Computed values

[N12-SX] KLi2As in Pmmn, orthorhombic, substitutional Mn impurity at the Li site (MnLi), 1/32 substitution: computed largest eigenvalue gap in the neighborhood of the Fermi level = 0.635 eV, total spin moment per cell = 4 μB, highest spin magnetic moment among all atomic sites = 4.088 μB
[HSE06] galena (PbS) in Fm-3m, Mg substituting for Pb, 3.7% Mg: computed largest eigenvalue gap in the neighborhood of the Fermi level = 0.966 eV, computed HOMO-LUMO gap = 0.966 eV [measured: undoped PbS (Fm-3m): band gap = 0.41 eV (powder, diffuse reflectance)]
[HSE06] CsCaN3O6 in R3, rhombohedral, substitutional K impurity at the Cs site (KCs), 1/4 substitution: computed largest eigenvalue gap in the neighborhood of the Fermi level = 4.711 eV, computed HOMO-LUMO gap = 4.711 eV
[r2SCAN+D3(BJ)] 3R-ScCuO2, substitutional Se impurity at the Cu site (SeCu), 1/7 substitution: computed largest eigenvalue gap in the neighborhood of the Fermi level = 1.915 eV, computed HOMO-LUMO gap = 0.000 eV [measured: undoped ScCuO2 (3-layer polytype, R-3m): optical gap = 3.88 eV (powder, UV-vis absorption spectra)]
[PBE0] ZrBr2I2 in P-1, triclinic, neutral Cu at an interstitial site (Cu_i), 30-atom host supercell (remark: doubtful): computed largest eigenvalue gap in the neighborhood of the Fermi level = 1.763 eV
[r²SCAN] AlB2N3, substitutional O impurity at the N site (ON) in a sheet, 8.33% O doping: computed largest eigenvalue gap in the neighborhood of the Fermi level = 3.968 eV, computed HOMO-LUMO gap = 0.226 eV
[ωB97X] α-silver aluminate, substitutional B impurity at the Al site (BAl), 1/7 substitution: computed largest eigenvalue gap in the neighborhood of the Fermi level = 7.448 eV, computed HOMO-LUMO gap = 7.448 eV [measured: undoped AgAlO2 (3-layer polytype, R-3m): band gap = 3.2 eV (powder, diffuse reflectance)]
[r²SCAN] Ag2SiSe3 in P2_1/c, monoclinic, substitutional Sb impurity at the Se site (SbSe) (4-fold site), 1/12 substitution: computed largest eigenvalue gap in the neighborhood of the Fermi level = 0.475 eV, computed HOMO-LUMO gap = 0.475 eV
[MS0] MgBi2O6 in P42/mnm: computed largest eigenvalue gap in the neighborhood of the Fermi level = 1.923 eV, computed HOMO-LUMO gap = 0.055 eV [measured: band gap = 1.61 eV (trirutile)]
[HSE06] LiSbS2 in R-3, rhombohedral: computed largest eigenvalue gap in the neighborhood of the Fermi level = 1.926 eV, computed HOMO-LUMO gap = 1.926 eV
[RS-DDH] InGa6AlN8 in F-43m, cubic: computed largest eigenvalue gap in the neighborhood of the Fermi level = 2.784 eV, computed HOMO-LUMO gap = 2.784 eV
[HSE06+D3(BJ)] InGaSe2 in P-6m2: computed largest eigenvalue gap in the neighborhood of the Fermi level = 1.270 eV, computed HOMO-LUMO gap = 1.270 eV
[PBEsol] MgZn6S3Te4 in Cm, monoclinic, substitutional As impurity at the Te site (AsTe) (site 3 of 4), 1/12 substitution: computed largest eigenvalue gap in the neighborhood of the Fermi level = 0.967 eV, computed HOMO-LUMO gap = 0.000 eV
[PBEsol] CsLaTe2 in P6_3/mmc, hexagonal, neutral Te vacancy (VTe), 32-atom host supercell (remark: doubtful: the moment doesn't fit the electron count, so bands are partly filled on this k-mesh): computed largest eigenvalue gap in the neighborhood of the Fermi level = 1.079 eV, computed HOMO-LUMO gap = 0.000 eV
[LDA] B3 aluminum antimonide, substitutional W impurity at the Al site (WAl), 1/27 substitution (remark: doubtful): computed largest eigenvalue gap in the neighborhood of the Fermi level = 0.387 eV [measured: undoped AlSb (cubic, F-43m): band gap = 1.62 eV (298 K)]
[HSE06] In2GaAl5As8 in Pm, Zn substituting for Al (site 5 of 5), 1 in 10: computed largest eigenvalue gap in the neighborhood of the Fermi level = 1.486 eV, computed HOMO-LUMO gap = 0.000 eV
[HSE06] InSb in P3m1: computed largest eigenvalue gap in the neighborhood of the Fermi level = 0.386 eV, computed HOMO-LUMO gap = 0.386 eV [measured: InSb (F-43m): band gap = 0.17 eV (298 K)]
[r2SCAN+D3(BJ)] V2Si2O7 in C2/m, Ga substituting for Si, 1 in 6: computed largest eigenvalue gap in the neighborhood of the Fermi level = 0.642 eV, computed HOMO-LUMO gap = 0.000 eV
[HSE06] cadmium indate in I4_1/amd, tetragonal, substitutional Se impurity at the In site (SeIn), 1/8 substitution: computed largest eigenvalue gap in the neighborhood of the Fermi level = 1.778 eV, computed HOMO-LUMO gap = 0.000 eV
[HISS] Po2Bi2Se in R-3m, neutral Po-on-Se antisite, 35-atom cell: computed largest eigenvalue gap in the neighborhood of the Fermi level = 0.408 eV, computed HOMO-LUMO gap = 0.408 eV
[DD-r2SCANH] CaSn2O3 in Pnma: computed largest eigenvalue gap in the neighborhood of the Fermi level = 2.644 eV, computed HOMO-LUMO gap = 2.644 eV
[RS-DDH+SOC] Sn4PtS10 in P-3m1, trigonal, neutral S vacancy (VS) (site 4 of 5), 45-atom host supercell: computed largest eigenvalue gap in the neighborhood of the Fermi level = 1.580 eV, computed HOMO-LUMO gap = 1.580 eV
[HSE06] ferroelectric orthorhombic hafnium oxide: computed largest eigenvalue gap in the neighborhood of the Fermi level = 6.085 eV, computed HOMO-LUMO gap = 6.085 eV [measured: HfO2 (phase not stated): band gap = 5.8 eV (approximate value)]
[SCAN+rVV10] Mg3Cd2ZnTe6 in P-4m2, tetragonal: computed largest eigenvalue gap in the neighborhood of the Fermi level = 1.806 eV, computed HOMO-LUMO gap = 1.806 eV